Q: What does PBEsol give for MgCd2HgTe4 (P2/m) (remark: without LO-TO splitting)?
A: The highest optical phonon frequency at Γ is 194 cm^-1.

Q: What does r2SCAN give for ScTe (P63/mmc)?
A: The atomic volume is 25 Å³ per atom.
As measured, it has a volume of 24.71 Å³/atom (293 K, diffraction).

Task: estimate the HSE06 result for La4Cu2O (I4/mmm).
Answer: softest optical mode frequency at q = 0 (negative if unstable) 54.12 cm^-1

Task: estimate the PBEsol result for Pb₂AgYS₄ (P2/m) (in the YAgSn₂S₄ lattice).
Answer: calculated Eg 0.8 eV

Task: estimate the SevenNet-l3i5 (machine-learned potential) result for PtGdInGe₂ (I4̄m2).
Answer: atomic volume 21 Å³ per atom

Task: estimate the rVV10 result for MnCaCl₆ (C2).
Answer: atomic volume 26 Å³ per atom

Q: What does r²SCAN+D3(BJ)-ATM give for Mo₁₀ScLa (I4/mmm)?
A: The formation energy per atom is 0.2 eV per atom.

Q: What does r²SCAN+D3(BJ)-ATM give for MoReS₃Te (P3m1) (at p = 6 GPa)?
A: The mean density of states in a window of roughly ±0.2 eV centred on EF is 0.351 states/eV per atom.

Task: estimate the r2SCAN result for ZnSiN₂ (R3̄m) (at p = 6 GPa).
Answer: calculated minimum direct band gap 3.556 eV

Task: estimate the GFN1-xTB (tight binding) result for Al₃InP₃As (P3m1) (remark: without LO-TO splitting).
Answer: highest optical phonon frequency at Γ 418 cm^-1

Task: estimate the HSE06 result for SnGe₈Pb₃ (Pmm2).
Answer: formation energy per atom 0.2 eV per atom

Q: What does MACE-MPA-0+D3(BJ) (machine-learned potential) give for TiZrHf₂O₈ (Cmm2)?
A: The atomic volume is 12 Å³ per atom.